Simulation summary

Calculations on Mn2FeCo [I4/mmm] with HSE06 yield a calculated E_gap of 0.0 eV. With HSE06@PBE, we obtain for the (100) Zn3SSeTe surface [Imm2] (film thickness 6.1 Å) a calculated E_gap of 2.4 eV. With r2SCAN, we obtain for K3RbAl4As4O2 [P1] a calculated E_gap of 2.4 eV. Calculations on Au2AgZn [P4/mmm] with HSE12s yield a calculated E_gap of 0.0 eV. With HISS, we obtain for Na2MgSnSe4 [I-4] a calculated E_gap of 3.1 eV. Calculations on the (010) MnFe2Co8Ni surface [Cmm2] (film thickness 15.7 Å) with HSE12 yield a calculated E_gap of 0.0 eV. Calculations on the (001) NaAsS2 surface [C2/c] (film thickness 11.0 Å) with PBEsol yield a calculated E_gap of 0.9 eV. When bulk NaAsS2 (P21/c) is measured, the band gap is 2.23 eV. Calculations on the (010) Cs2BaCd2O4 surface [C2/m] (film thickness 5.9 Å) with HSE06 yield a calculated E_gap of 2.8 eV. Calculations on the (100) BaAg4Sb2 surface [P4_2/mnm] (film thickness 4.2 Å) with HISS yield a calculated E_gap of 0.0 eV. Calculations on the (10-10) surface of PtAl4Si [R-3m] (7.3 Å film) with HSE06 yield a calculated E_gap of 0.0 eV. With HSE06, we obtain for the (11-20) MgPt2Ga surface [P6_3/mmc] (film thickness 10.6 Å) a calculated E_gap of 0.0 eV. Calculations on Pb3STe2 [C2/m] with r2SCAN yield a calculated E_gap of 0.9 eV.